According to DFT-r2SCAN, Lu3LaS4F4 [Imm2, #44] has a crystal density of 7.100 g/cm3, an average nearest-neighbor distance of 2.445 Å, a cell length a of 3.936 Å, a length of lattice vector b of 15.16 Å, a c of 6.807 Å and an average bond length from La to its 3 closest atoms of 2.364 Å.

According to DFT-r2SCAN, NiCo2Ge2 [R3m, #160] (pressurized to 4 GPa) has a volumetric strain of -2.169 %.

According to SevenNet-0+D3(BJ) (machine-learned potential), β-TaNO has an average volume per atom of 10.7 Å³/atom. In the lab, it shows a volume of 10.76 Å³/atom (diffraction).

At the DFT-r2SCAN level, Ga2Cr5Hf [P-4m2, #115] shows a formation energy of 0.21 eV/atom.

At the DFT-PBEsol level, Ba2PoTe [P4/mmm, #123] shows a static dielectric constant of 13.8.

At the MACE-MPA-0 (machine-learned potential) level, InHgCuTe2S [P1, #1] shows a GH of 15.11 GPa, an E_VRH of 40.10 GPa, a frequency of the highest optical mode at Γ in the computed cell of 270.7 cm^-1, an enthalpy of mixing ΔH_mix from the Cm end members CuHgInTe3 and CuHgInS3 of 15.93 meV per atom, a Poisson's ratio (Voigt–Reuss–Hill average) of 0.327 and a longitudinal sound velocity vl (polycrystalline) of 3.088 km s⁻¹.

At the DFT-r2SCAN level, Zn2HgMgSe4 [P-4m2, #115] (remark: without LO-TO splitting) shows a highest-frequency Γ mode without LO–TO splitting of 319 cm^-1.

At the DFT-HSE06 level, CrB4 [Immm] (+1.6% biaxial strain in the (001) plane, other dimensions held) shows a density of states within about 0.2 eV of the Fermi energy of 0.080 states/eV per atom, an E_strained − E_unstrained of 8.012 meV per atom and a mean in-plane stress (negative in compression) of 10.59 GPa.

According to DFT-PBEsol, ordered MnAs1.5P2.5 [P1, #1] has a formation energy of -0.29 eV/atom.

According to CHGNet 0.3.0 (machine-learned potential), stannite Cu2CdSnSe4 [I-42m] (-3.6% biaxial strain in the (100) plane, other dimensions held) has a min. optical phonon freq. at Γ (imag. as negative) of 18.37 cm^-1.

According to PET-OMat-S (machine-learned potential), Zn3MgGe4As8 [P1, #1] has a formation energy of -0.17 eV/atom.

According to PBEsol+D3(BJ), LaFBr2 [P63/mmc, #194] (-0.75% uniaxial strain parallel to [11-20]) (remark: doubtful: it relaxed to a cell whose proportions differ from the given one's by over 8%) has a calculated Eg^dir of 3.381 eV.

At the RS-DDH level, RbCsS [R-3m, #166] shows a calculated Eg^dir of 4.084 eV.

At the HSE06+D3(BJ) level, β-V2O5 [P21/m] shows a min. optical phonon freq. at Γ (imag. as negative) of 93.77 cm^-1.

At the DFT-PBEsol level, Sr2Zn2In2GaSn3 [C2] shows an average volume per atom of 25.3 Å³/atom.

According to DFT-r2SCAN, LaInTe2 [R3m] has an average volume per atom of 38.2 Å³/atom.

At the SevenNet-0 (machine-learned potential) level, barium aluminum oxide (BaAl2O4) [C2, #5] shows a formation energy of -3.10 eV/atom. In experiments on BaAl2O4 (P63), the formation enthalpy is -2324 kJ/mol (298 K, Kubaschewski's thermochemical tables).

According to MACE-MPA-0 (machine-learned potential), Os2Mn2YLaP4 [C222, #21] (remark: without LO-TO splitting) has a highest-frequency Γ mode without LO–TO splitting of 344 cm^-1.

According to DFT-r2SCAN, CeLiS2 [R-3m, #166] has an average volume per atom of 22.6 Å³/atom.

According to r2SCAN+rVV10, Al2CoRu [Cmmm, #65] has an average volume per atom of 12.3 Å³/atom.

At the DFT-r2SCAN level, GaCdCuS3 [Cm, #8] shows an electron band mass of 0.14 mₑ.

According to DFT-PBEsol, ScNaSe2 [P-3m1, #164] has a min. optical phonon freq. at Γ (imag. as negative) of 120.6 cm^-1, a directionally averaged lattice thermal conductivity κL at 300 K of 4.351 W/m·K, an in-plane (⊥ c) lattice thermal conductivity at 300 K of 5.435 W/m·K, a lattice thermal conductivity in the c direction at 300 K of 2.184 W/m·K and a directionally averaged lattice thermal conductivity at 300 K without isotope scattering of 4.447 W/m·K.

According to DFT-PBEsol, ordered Sc0.75Ga0.25N [Pmmm, #47] has a Debye temperature derived from elastic moduli of 794.1 K.

According to DFT-PBEsol, PbCsCO3F [P-6m2, #187] has a formation energy of -1.85 eV/atom.

According to SevenNet-l3i5+D3(BJ) (machine-learned potential), ordered HgBr1.5I0.5 [Cm, #8] has a min. optical phonon freq. at Γ (imag. as negative) of 12.10 cm^-1.

According to DFT-r2SCAN, Zr2HfC3 [P3m1, #156] (under biaxial strain of -0.8% in the (0001) plane) (remark: without LO-TO splitting) has a highest-frequency Γ mode without LO–TO splitting of 682 cm^-1.

At the DFT-PBEsol level, ordered ZnS0.25Se0.75 [P3m1, #156] (pressurized to 1.5 GPa) (remark: without LO-TO splitting) shows a highest-frequency Γ mode without LO–TO splitting of 322 cm^-1.

According to DFT-PBEsol, Pb6SiO8 [F-43m] has a 193 nm extinction coefficient of 1.480, a directionally averaged long-wavelength refractive index of 2.303 and a Δn (ne − no) of 0.000.

According to OFR2, RbMoSeO6 [P312] has a calculated bandgap of 0.00 eV.

At the DFT-r2SCAN level, MoN [P63/mmc] (+0.5% uniaxial strain along [0001]) (remark: without LO-TO splitting) shows a highest-frequency Γ mode without LO–TO splitting of 595 cm^-1.

According to DFT-PBEsol, Ir2ZnGe [Fm-3m] has a calculated bandgap of 0.00 eV.

At the DFT-r2SCAN level, Cu4AgLi5 [Cmmm, #65] (-2.25% uniaxial strain parallel to [100]) shows an average volume per atom of 13.6 Å³/atom.